monoclinic samaria
functional: r2SCAN
volume per atom: 15 Å³ per atom
experiment: volume 14.97 Å³/atom (diffraction)

Pb6Al2Ge6O21 (space group P321)
functional: r2SCAN+rVV10
calculated min. direct gap: 3.55 eV